First-principles data

cubic SrTiO3, +1% uniaxial strain along [110] by DFT-LDA => volume 11.5 A^3/atom [experiment: unstrained SrTiO3 (Pm-3m): volume 11.91 Å³/atom (diffraction)]
Mo2SSe3 (space group P3m1), +1% biaxial strain in the (0001) plane by rev-vdW-DF2 => volume 20.1 A^3/atom
Cd4SSe2Te (space group P3m1), -0.75% biaxial strain in the (0001) plane by GGA-PBE => volume 29.9 A^3/atom
TaWRh6 (space group P4/mmm) by r2SCAN meta-GGA => volume 14.3 A^3/atom
CrWMoO9 (space group P2/m) by GGA-PBEsol => volume 14.1 A^3/atom
CuBiO2 (space group P4mm) by PBE+D3(BJ) => volume 14.1 A^3/atom
TiIn3N4 (space group Pm-3m) by GGA-PBE => volume 12.3 A^3/atom
TiMo (space group Cmmm) by r2SCAN meta-GGA => volume 15.9 A^3/atom
Ti2TaVSi4 (space group Pmmm), -1.5% uniaxial strain along [010] by GGA-PBEsol => volume 14.0 A^3/atom
MnCoSb4 (space group P2/m) by GGA-PBEsol => volume 20.2 A^3/atom
PbSiGe2 (space group R3m), -1% uniaxial strain along [1-100] by GGA-PBEsol => volume 25.9 A^3/atom
Ta3Re7 (space group P3m1) by GGA-PBEsol => volume 15.6 A^3/atom
TaNbO4 (space group P2_1/c), +2.4% biaxial strain in the (100) plane by r2SCAN meta-GGA => volume 12.1 A^3/atom
ZnSO4 (space group F-43m) by vdW-DF-cx => volume 20.0 A^3/atom [experiment: ZnSO4 (Pnma): volume 11.55 Å³/atom (diffraction)]
hexagonal WO3 (space group P6/mmm) by DFT-LDA => volume 14.6 A^3/atom [experiment: volume 14.99 Å³/atom (diffraction)]
dyscrasite (Ag3Sb) (space group Pmm2) by GGA-PBE => volume 20.1 A^3/atom [experiment: volume 18.93 Å³/atom (diffraction)]